Task: estimate the DFT-r2SCAN result for ordered Cs0.5K0.5NbO3 (P4/mmm).
Answer: a 5.744 Å, lattice parameter c 4.054 Å, mass density 5.634 g/cm³, mean nearest-neighbour distance 2.194 Å and mean bond length at the Cs site for 12-fold coordination 2.893 Å

Q: What does DFT-r2SCAN give for Cd5S4Se (R3m)?
A: The a is 4.191 Å and the lattice parameter c is 51.37 Å.

Task: estimate the DFT-r2SCAN result for Ga substituting for Si (site 3 of 4) in SnSi7 (P-4m2) (14.3% Ga).
Answer: a 3.920 Å, lattice parameter c 11.52 Å and mean dopant-site bond length (CN = 4) 2.440 Å

Q: What does PBE+D3(BJ) give for Nb substituting for W (site 1 of 4) in WSeTe (P3m1) (1 in 12)?
A: The a is 3.396 Å, the lattice parameter c is 26.33 Å, the mean dopant-site bond length (CN = 6) is 2.587 Å and the relative change in mean atomic volume is 0.247 %.

Task: estimate the DFT-PBEsol result for ZrZn2Al (P4/mmm).
Answer: a 4.004 Å and lattice parameter c 4.047 Å

Experimentally, Na4HgP2 (R-3m) has a = 5.008 Å (single crystal, single-crystal X-ray diffraction).
Task: estimate the DFT-r2SCAN result for Na4HgP2 (R-3m).
Answer: a 4.966 Å and lattice parameter c 25.52 Å

Q: What does DFT-r2SCAN give for ordered CdSe0.25Te0.75 (Pmm2)?
A: The a is 4.566 Å, the lattice parameter b is 9.136 Å and the lattice parameter c is 6.437 Å.

Q: What does rev-vdW-DF2 give for ordered GeSb2Se1.5Te2.5 (Cm)?
A: The a is 27.07 Å, the lattice parameter b is 4.193 Å, the lattice parameter c is 7.229 Å, the mass density is 6.123 g/cm³, the mean nearest-neighbour distance is 2.888 Å and the interaxial angle β in the conventional cell is 94.72 °.

Q: What does DFT-PBEsol give for MgCd2Te3 (Cm)?
A: The a is 7.928 Å, the lattice parameter b is 13.73 Å, the lattice parameter c is 4.584 Å, the mass density is 5.155 g/cm³, the mean nearest-neighbour distance is 2.794 Å and the mean bond length at the Mg site for 4-fold coordination is 2.785 Å.

Measurements on Mg3Sb2 (P-3m1) find a = 4.57, c = 7.23 Å (La2O3 type (D5_2)).
Task: estimate the DFT-r2SCAN result for alpha-magnesium antimonide.
Answer: a 4.567 Å and lattice parameter c 7.244 Å

Q: What does DFT-r2SCAN give for Ga substituting for Pb (next to 3 S and 3 Te) in Pb3SSeTe (P3m1) (1 in 12)?
A: The a is 4.392 Å, the lattice parameter c is 10.69 Å, the mean dopant-site bond length (CN = 6) is 2.906 Å and the relative change in mean atomic volume is -1.333 %.

Q: What does DFT-PBEsol give for ordered Sn0.125Si0.375Ge0.5 (P3m1)?
A: The a is 4.020 Å and the lattice parameter c is 13.22 Å.

Measurements on LuB2 (P6/mmm) find a = 3.239, c = 3.694 Å (hexagonal AlB2 type, powder XRD) and a density of 9.656 g/cm³ (X-ray density).
Task: estimate the DFT-r2SCAN result for AlB2-type LuB2 (P6/mmm).
Answer: a 3.236 Å, lattice parameter c 3.700 Å, mass density 9.728 g/cm³, mean nearest-neighbour distance 2.122 Å and minimum interatomic distance 1.868 Å

Task: estimate the DFT-PBE result for Cd3Mn2Te5 (Cm).
Answer: a 8.004 Å, lattice parameter b 4.621 Å and lattice parameter c 18.91 Å

When PtTe2 (P-3m1) is measured, a = 4.026, c = 5.221 Å (Cd(OH)2 type, 293 K, X-ray powder diffraction) and the density is 10.16 g/cm³ (moncheite).
Q: What does DFT-PBE give for 1T-platinum ditelluride?
A: The a is 4.086 Å, the lattice parameter c is 5.371 Å, the mass density is 9.629 g/cm³, the mean nearest-neighbour distance is 2.725 Å and the minimum interatomic distance is 2.725 Å.

Q: What does DFT-PBE give for CrZn2Te3 (Imm2)?
A: The a is 4.330 Å, the lattice parameter b is 13.21 Å, the lattice parameter c is 6.269 Å, the mass density is 5.239 g/cm³, the mean nearest-neighbour distance is 2.678 Å and the minimum interatomic distance is 2.674 Å.